Simulation summary

Within PBEsol, ZrHf3C4 (Pm-3m) (on the lattice of Hf3TaC4) is found to have an incompressibility of 295 GPa.
Within optB86b-vdW, C15 V2Zr is found to have a calculated Eg of 0.0 eV. As measured, it has a band gap of 0 eV (a metal, no gap).
K2SiO3 (C2/c) (on the lattice of K2CO3) was studied in PBE (remark: doubtful), where its hole effective mass (harmonic mean over directions) equals 2.594 m_e.
InGaP2 (P3m1) was studied in MACE-MPA-0 (machine-learned potential), where its lowest zone-centre optic mode frequency (negative when imaginary) equals 48.51 1/cm.
Within HSE06@PBE, ZrRb4Se4 (P-43m) (+2% biaxial strain in the (110) plane, other dimensions held) is found to have a calculated Eg of 3.5 eV.
Within PBE, FeEu3O (Pm-3m) (-3% biaxial strain in the (110) plane, other dimensions held) is found to have a calculated Eg of 0.0 eV.
Within rigid-ion Morse (force field), TiGeO4 (Cmmm) is found to have an average volume per atom of 10 Å3/atom.
W3NbSi4 (Pmm2) (on the lattice of ZrW3Si4) was studied in BLYP, where its calculated Eg equals 0.0 eV.
Within r²SCAN, ZnMgSi2O6 (C2/c) (+2.25% shear strain between [100] and [010]) (remark: doubtful) is found to have a hole effective mass (harmonic mean over directions) of 4.771 m_e.
ZnCs2S2 (Ibam) (+1.5% biaxial strain in the (001) plane) was studied in PBE, where its average volume per atom equals 34 Å3/atom.
Nb2Ge (P-3m1) was studied in PET-OMat-S (machine-learned potential), where its average volume per atom equals 18 Å3/atom.
AlB2N3 (P3m1) was studied in MS2 (remark: doubtful: the cell's symmetry or starting geometry may have kept it from a lower structure), where its density of states within about 0.4 eV of the Fermi energy equals 0.180 states/eV per atom.
Al2GaIn2P5 (R3m) (+1% biaxial strain in the (10-10) plane) was studied in PET-MAD-S 1.6+D3(BJ) (machine-learned potential), where its average volume per atom equals 22 Å3/atom.
Within r²SCAN, Al7Pd3 (Im-3m) (remark: doubtful) is found to have a density of states within about 0.4 eV of the Fermi energy of 0.227 states/eV per atom.
Within PBEsol, SnZnCs6S6 (Cm) (+1.2% biaxial strain in the (100) plane) is found to have a cell length a of 9.077 Å, a unit-cell parameter b of 13.84 Å, a unit-cell parameter c of 8.274 Å, a mass density of 3.873 g/cm³, an average nearest-neighbor distance ⟨dNN⟩ of 2.782 Å and a shortest Sn–X distance (X in the first shell) of 2.390 Å.
ZrHfGe2O8 (C2/m) (+0.5% uniaxial strain along [010]) was studied in PBE, where its cell length a equals 9.393 Å, its unit-cell parameter b equals 6.194 Å, its unit-cell parameter c equals 4.698 Å, its mass density equals 6.599 g/cm³, its average nearest-neighbor distance ⟨dNN⟩ equals 1.962 Å and its shortest Hf–X distance (X in the first shell) equals 2.058 Å.
TaSi3C4 (P3m1) was studied in GFN1-xTB (tight binding), where its incompressibility equals 180 GPa.
Within r²SCAN, HfZrSn2O6 (Pmm2) is found to have an average volume per atom of 14 Å3/atom.
Hg2Cd2SeTe3 (Pmm2) was studied in PBE, where its average volume per atom equals 35 Å3/atom.
Nb5P6 (P63/mcm) was studied in PBEsol, where its average volume per atom equals 16 Å3/atom.
Within SevenNet-0 (machine-learned potential), PdPtNi2 (Pmmm) is found to have an incompressibility of 217 GPa.
Within MACE-MPA-0 (machine-learned potential), NbCuO3 (Cmcm) is found to have an average volume per atom of 12 Å3/atom. As measured, NbCuO3 (C2/m) has a volume of 13.54 Å³/atom (diffraction).
Within PBE, a sheet of SrBi2O4 (+0.75% biaxial strain in its plane) is found to have an E_vac − E_CBM of 1.9 eV.
Within MACE-MPA-0 (machine-learned potential), Nb2Al (P63/mmc) is found to have a formation energy from the elements of -0.2 eV/atom.
V2NbTaO10 (Pm) was studied in r²SCAN (remark: doubtful: it includes the strain energy of another functional's geometry), where its formation energy from the elements equals -2.7 eV/atom.
Mg2GeSiN4 (Pc) was studied in PBEsol, where its hole effective mass (harmonic mean over directions) equals 1.656 m_e, its VRH shear modulus G equals 93.05 GPa, its Young's modulus E in the Hill approximation equals 235.2 GPa, its isotropic Poisson ratio (VRH) equals 0.264 and its longitudinal sound velocity vl (polycrystalline) equals 8.737 km s⁻¹.
Within PBEsol, Al2YN3 (Cmcm) (remark: doubtful: it includes the strain energy of another functional's geometry) is found to have a formation energy from the elements of -1.2 eV/atom.
Au2AgSn3 (R-3c) was studied in PBEsol, where its mass density equals 10.55 g/cm³, its average nearest-neighbor distance ⟨dNN⟩ equals 2.801 Å, its cell length a equals 7.498 Å, its unit-cell parameter c equals 16.65 Å and its average distance from the Ag site to its 8 nearest neighbors equals 2.837 Å.
Zn4Ni3Co5Eu3 (P63mc) was studied in PBE+U, where its average volume per atom equals 16 Å3/atom.
Within PBE, YGe2TaO8 (I-4m2) (remark: doubtful) is found to have an electron effective mass of 0.45 m_e.
Within MS2, CsCl (Pm-3m) (-4.5% biaxial strain in the (110) plane, other dimensions held) (remark: without LO-TO splitting) is found to have a maximum zone-center phonon frequency (no LO-TO splitting) of 136 1/cm. As measured, CsCl (Pm-3m) has a highest zone-centre phonon of 101 cm⁻¹ (film, far-infrared transmission).
In4P3Cl3 (P-1) (-2% biaxial strain in the (001) plane) was studied in PBE+D3(BJ), where its d_max from Cl to its first coordination shell equals 2.830 Å and its ε⊥ (normal to the (001) plane) equals 0.927 %.